Calculations on PbCdSSe (space group P3m1) (uniaxially strained by +1% along [11-20]) with PET-MAD-S 1.6 (machine-learned potential) yield a volume of 25.0 Å³/atom.
With MACE-MPA-0 (machine-learned potential), we obtain for Ca2TiSnO6 (space group P4/mmm) a volume of 12.6 Å³/atom.
With r²SCAN, we obtain for CuAl (space group P-6m2) a volume of 13.3 Å³/atom. Measurements on CuAl (C2/m) find a volume of 14.03 Å³/atom (diffraction).
With GGA-PBE, we obtain for AuAgHg6 (space group R-3m) a volume of 25.8 Å³/atom.
With PBE+D3(BJ), we obtain for Cd2STe (space group P3m1) a volume of 29.8 Å³/atom.
Calculations on WC-type niobium nitride (uniaxially strained by +0.5% along [0001]) with LDA yield a volume of 10.5 Å³/atom. Experiment gives unstrained NbN (P-6m2) a volume of 10.44 Å³/atom (diffraction).
With EAM (force field), we obtain for TiCuAl2 (space group Imm2) (uniaxially strained by +4.5% along [010]) (remark: doubtful: it relaxed to a cell whose proportions differ from the given one's by over 8%) a volume of 16.4 Å³/atom.
With GGA-PBEsol, we obtain for HfTiC2O8 (space group I-4m2) (at 1.5 GPa) a volume of 8.7 Å³/atom.
With r²SCAN, we obtain for SnSiO4 (space group I-4) a volume of 17.9 Å³/atom.
Calculations on CuPt-ordered Ga2PAs with SCAN yield a volume of 21.4 Å³/atom.
Calculations on SnSi3O8 (space group R3m) with LDA yield a volume of 19.2 Å³/atom.
With SevenNet-l3i5 (machine-learned potential), we obtain for CoZnO2 (space group P3m1) a volume of 12.3 Å³/atom.
Calculations on InAlP2 (space group P-4m2) with GGA-PBEsol yield a volume of 22.7 Å³/atom.
With rev-vdW-DF2, we obtain for Sn2Ti2SSe7 (space group P3m1) a volume of 23.8 Å³/atom.
Calculations on 4H-silicon carbide (+3.6% (0001) biaxial strain) with GGA-PBE yield a volume of 11.2 Å³/atom. Experiment gives unstrained SiC (27-layer polytype, R3m) a volume of 10.34 Å³/atom (diffraction).
With GGA-PBEsol, we obtain for WN (space group P63/mmc) a volume of 10.0 Å³/atom. In the lab, WN (P-6m2) shows a volume of 10.23 Å³/atom (diffraction).
With GGA-PBEsol, we obtain for Ga2InAlP4 (space group P3m1) (P3m1 ordering, 20% unlike pairs) a volume of 21.4 Å³/atom.
With r²SCAN, we obtain for NaZnP (space group P4/nmm) a volume of 18.6 Å³/atom.
With GGA-PBEsol, we obtain for ScIn2AlO6 (space group R3) (uniaxially strained by +1% along [0001]) a volume of 11.2 Å³/atom.
With PBE+U, we obtain for otavite (CdCO3) (space group R-3c) a volume of 11.9 Å³/atom. When it is measured, the volume is 11.39 Å³/atom (diffraction).
Calculations on cubic germanium selenide with r2SCAN+rVV10 yield a volume of 21.9 Å³/atom. In experiments on GeSe (Pnma), the volume is 22.91 Å³/atom (diffraction).
With GGA-PBE, we obtain for titanium (space group Im-3m) a volume of 17.2 Å³/atom. As measured, it has a volume of 17.68 Å³/atom (298 K, diffraction).
With revTPSS, we obtain for Ti3Mo3Si5 (space group Cm) (at 6 GPa) a volume of 14.8 Å³/atom.
Calculations on La2PdNiGa4 (space group Amm2) (-1% uniaxial strain along [010]) with PET-OMat-S (machine-learned potential) yield a volume of 20.8 Å³/atom.